Computed values

[GGA-PBE] tetragonal Sr₂TiSnO₆ (space group No. 123): mean electron mass = 0.68 m_e
[MACE-MPA-0 (machine-learned potential)] hexagonal Co₃NiCu₃Zn (space group No. 187), pressure: 4 GPa: volume = 11.3 Å³/atom
[GGA-PBEsol] thortveitite-type calcium pyroarsenate: mean electron mass = 0.52 m_e
[PET-MAD-S 1.6 (machine-learned potential)] monoclinic Ta₃Nb₃C₂N₄ (space group No. 8), pressure: 7.5 GPa: volume = 10.5 Å³/atom
[DFT-LDA] hexagonal Zr₂Nb₃N₅ (space group No. 187): density of states within about 0.2 eV of the Fermi level = 0.361 states/eV per atom
[MACE-MPA-0 (machine-learned potential)] rutile-type calcium bromide, uniaxial [110] strain of -2%: volume = 34.2 Å³/atom; vs experiment: unstrained CaBr2 (Pnnm): volume = 32.74 Å³/atom (diffraction)
[optB88-vdW] orthorhombic Zr₃Sn₃N₈ (space group No. 44): calculated smallest direct gap = 0.943 eV
[r2SCAN meta-GGA] α-LiBi: density of states within about 0.2 eV of the Fermi level = 0.314 states/eV per atom, mean Fermi velocity = 13.40 10⁵ m/s, shear modulus (Hill average) = 14.13 GPa, Young's modulus (Hill average) = 37.72 GPa, elastic constant C11 = 106.9 GPa, elastic constant C12 = 6.87 GPa